DFT results

We ran HSE on Ta2Al (P63/mmc) and found that its computed band gap is 0.00 eV. Measurements on Ta2Al (P42/mnm) find a band gap of 0 eV (metallic, no gap).
We ran r²SCAN on In3GaN3Sb (Pmm2, #25) and found that its V/N is 17.8 Å^3/atom.
When dimagnesium silicate (Mg2SiO4) (Cmc21, #36) (+2.4% biaxial strain parallel to (001)) is calculated with GGA-PBEsol, the V/N is 9.0 Å^3/atom. When unstrained Mg2SiO4 (Pnma) is measured, the volume is 10.34 Å³/atom (diffraction).
We ran WC on Zr5Co (P4/mmm, #123) (sheared by +4.5% between the [100] and [001] axes) and found that its electronic DOS in a window of about ±0.2 eV centered on the Fermi energy is 1.094 states/eV per atom, its E_strain is 6.195 meV per atom and its tangential stress is 2.197 GPa.
When CaPtGeSi2 (Fmm2, #42) is calculated with MACE-MPA-0 (machine-learned potential), the V/N is 18.7 Å^3/atom.
When Sc2HfZnN (P4/mmm, #123) is calculated with GGA-PBEsol, the electronic DOS in a window of about ±0.2 eV centered on the Fermi energy is 0.365 states/eV per atom, the G_Hill is 98.31 GPa, the Hill-averaged Young's modulus is 236.2 GPa, the elastic modulus C11 is 265.7 GPa, the elastic modulus C12 is 48.86 GPa and the elastic modulus C13 is 59.49 GPa.
We ran r²SCAN on NbTiGe (P-62m, #189) (remark: doubtful) and found that its electron-phonon resistivity at 300 K is 125.1 μΩ cm.
We ran GGA-PBEsol on gamma-TiCu (P4/nmm, #129) (+2.4% biaxial strain parallel to (100)) and found that its V/N is 14.1 Å^3/atom. Experiment gives unstrained TiCu (P4/nmm) a volume of 14.22 Å³/atom (diffraction).
When RbKPtH2 (R3m, #160) is calculated with GGA-PBEsol (remark: without LO-TO splitting), the maximum zone-center phonon frequency (no LO-TO splitting) is 2040 1/cm.
When MgGa (P-6m2, #187) is calculated with r²SCAN, the V/N is 19.2 Å^3/atom. In experiments on MgGa (I41/a), the volume is 19.16 Å³/atom (diffraction).
When ordered Mg0.75Zn0.25O (Pm-3m, #221) is calculated with revTPSS, the V/N is 9.5 Å^3/atom.
We ran rVV10 on Hf2TeSe4S2 (C2) and found that its formation energy from the elements is -0.93 eV atom⁻¹.